Simulation summary

compound, symmetry, case, method, remark, result, experiment
monoclinic Cs2ThI2Br4, No. 12, -, DFT-PBEsol, -, highest Gamma-point phonon wavenumber of the calculated cell 185.0 cm^-1; ΔE_mix vs. P-3m1 Cs2ThI6 and P-3m1 Cs2ThBr6 2.607 meV per atom; Voigt–Reuss–Hill shear modulus 2.95 GPa; E_VRH 8.09 GPa; Poisson's ratio (Voigt–Reuss–Hill average) 0.372; vL (polycrystal) 1.727 km s⁻¹, -
rhombohedral HfNF, No. 166, -, LDA (VWN), -, harmonic average of the effective mass of holes over crystal directions 1.352 m_0, -
Ti7MnGe4, C2/m, -0.8% biaxial strain in the (001) plane, DFT-PBEsol, -, lowest optical-branch frequency at the BZ center (negative for an imaginary mode) 41.91 cm^-1, -
tetragonal InSn7, No. 121, -, PET-OMAD-S (machine-learned potential), without LO-TO splitting, maximum zone-center phonon frequency (no LO-TO splitting) 145 cm^-1, -
trigonal Ta2WPtSe8, No. 156, -, rVV10, -, lowest optical-branch frequency at the BZ center (negative for an imaginary mode) 10.96 cm^-1, -
Cu2In3, P-3m1, -, DFT-HSE06, -, lowest optical-branch frequency at the BZ center (negative for an imaginary mode) 67.07 cm^-1, -
CuY2ScN, P4/mmm, -, PET-OMAD-S (machine-learned potential), -, bulk modulus 90 GPa, -
rhombohedral HgGa4P4Te, No. 160, -2.4% biaxial strain in the (0001) plane, DFT-PBEsol, -, calculated bandgap 0.00 eV, -
monoclinic Cs2SrPb2Se4, No. 12, "-1.5% biaxial strain in the (001) plane, other dimensions held", DFT-PBEsol, -, lowest optical-branch frequency at the BZ center (negative for an imaginary mode) 30.32 cm^-1, -
orthorhombic MgScWO4, No. 74, -, DFT-PBEsol, -, formation enthalpy -2.52 eV per atom, -
orthorhombic GaAlAs2, No. 26, -, DFT (LDA), -, calculated bandgap 1.02 eV, -
La2Co3Ge, R-3m, -, DFT-r2SCAN, -, DOS near EF (about ±0.2 eV) 0.671 states/eV per atom, -
orthorhombic NbCuNi6, No. 65, -, AM05, -, DOS near EF (about ±0.2 eV) 1.070 states/eV per atom, -
rhombohedral Ca4N2ClI, No. 166, -, DFT-HSE06, -, volume per atom 20.9 Å³ per atom, -
Ba2ScAgO4, P4/mmm, -, DFT-r2SCAN, -, harmonic average of the effective mass of holes over crystal directions 0.915 m_0, -
Mg3S2Se, Immm, -, SevenNet-0 (machine-learned potential), -, formation enthalpy -1.34 eV per atom, -
trigonal Mn2OsC6As6, No. 162, -, DFT-PBEsol, -, formation enthalpy 1.35 eV per atom, -
orthorhombic Sr2Pd2FeRuGe4, No. 21, -, SevenNet-l3i5 (machine-learned potential), -, volume per atom 19.6 Å³ per atom, -
LiCu3, Pm-3m, -, mBEEF, -, calculated bandgap 0.00 eV, -
hexagonal Na3Ca3P2Sb, No. 189, -, DFT-PBEsol, -, Debye temperature from elastic wave velocities 364.4 K, -
tetragonal ZnPbBi2, No. 122, -, DFT-HSE06, -, lowest optical-branch frequency at the BZ center (negative for an imaginary mode) 24.67 cm^-1, -
cubic HfScTa4, No. 216, -, DFT-r2SCAN, -, formation enthalpy 0.19 eV per atom, -
NiPd5Ag2, P2/m, -, DFT-r2SCAN, -, DOS near EF (about ±0.2 eV) 0.760 states/eV per atom; electron spin polarization in an energy window around EF -44.22 %; maximum local spin moment 1.274 μ_B, -
tetragonal GeSiO4, No. 109, -, evGW@r2SCAN, -, calculated minimum direct band gap 6.715 eV, -
Rh2AgZn3, P4/mmm, -, DFT-r2SCAN, -, ρλ product along [001] 21.45 10⁻¹⁶ Ω m², -
orthorhombic CdLa2, No. 63, -, DFT-r2SCAN, -, DOS near EF (about ±0.2 eV) 1.020 states/eV per atom; Voigt–Reuss–Hill shear modulus 17.37 GPa; E_VRH 45.01 GPa; Poisson's ratio (Voigt–Reuss–Hill average) 0.295; vL (polycrystal) 3.024 km s⁻¹; transverse acoustic velocity vT in polycrystalline form 1.630 km s⁻¹, -
rhombohedral CdInAsS, No. 160, -, DFT-r2SCAN, -, lowest optical-branch frequency at the BZ center (negative for an imaginary mode) 42.47 cm^-1, -
trigonal VTa4MoC6, No. 164, -, PET-OMAD-S (machine-learned potential), -, volume per atom 10.5 Å³ per atom, -
hexagonal PdTe, -, -2.4% biaxial strain in the (10-10) plane, DFT-r2SCAN, -, lowest optical-branch frequency at the BZ center (negative for an imaginary mode) 53.19 cm^-1; total EPC strength λ 0.608; electronic mean free path ℓ at 300 K 5.402 nm, "unstrained PdTe (P63/mmc): electron–phonon coupling constant 0.7 (polycrystal, by McMillan's formula, McMillan formula from Tc and a Debye temperature of 200 K)"
CuBi2VO6, C2/m, on the lattice of CuBi2MnO6, DFT-PBEsol, doubtful; without LO-TO splitting, maximum zone-center phonon frequency (no LO-TO splitting) 649 cm^-1, -
orthorhombic TaPd5, No. 65, +1.6% biaxial strain in the (010) plane, WC, -, DOS near EF (about ±0.2 eV) 0.535 states/eV per atom, -
CuAl7, P4/mmm, -, DFT-PBEsol, doubtful, DOS near EF (about ±0.2 eV) 0.359 states/eV per atom, -